{"compound": "ordered Mg₀.₅Zn₀.₅Se", "space_group": "P3m1", "method": "DFT-PBE", "lowest optical phonon at the zone centre (negative if imaginary) [cm⁻¹]": 53.65}
{"compound": "ZnO", "space_group": "F-43m", "system": "Au substituting for Zn, 1 in 16", "method": "DFT (LDA)", "remark": "doubtful: it includes the strain energy of another functional's geometry", "substitution energy [eV]": 4.9}
{"compound": "CdCl₂", "space_group": "R3̄m", "method": "PBEsol+D3", "theoretical band gap [eV]": 3.3, "observed": "band gap = 6.4 eV (single crystal, near-normal-incidence reflectance)"}
{"compound": "Pt2GeSi", "space_group": "Pmc21", "method": "rev-vdW-DF2", "volume [Å³ per atom]": 16}
{"compound": "Ru2Cl3Br3", "space_group": "Amm2", "method": "rev-vdW-DF2", "lattice constant a [Å]": 5.719, "lattice constant b [Å]": 10.80, "lattice constant c [Å]": 6.251}
{"compound": "Cd₄PbS₅", "space_group": "C2/m", "system": "(010) surface, 3.9 Å thin film", "method": "DFT-r2SCAN", "ionization potential [eV]": 5.8}
{"compound": "ReMoS₂Te₂", "space_group": "Imm2", "system": "(110) surface, 15.1 Å thin film", "method": "DFT-r2SCAN", "remark": "doubtful: it includes the strain energy of another functional's geometry", "surface energy [J/m²]": 0.4}
{"compound": "monoclinic AlGaO3", "space_group": "C2/m", "method": "HSEsol", "remark": "doubtful: it includes the strain energy of another functional's geometry", "energy of mixing from Ga2O3 and Al2O3 in the C2/m structure [meV/atom]": 21.91}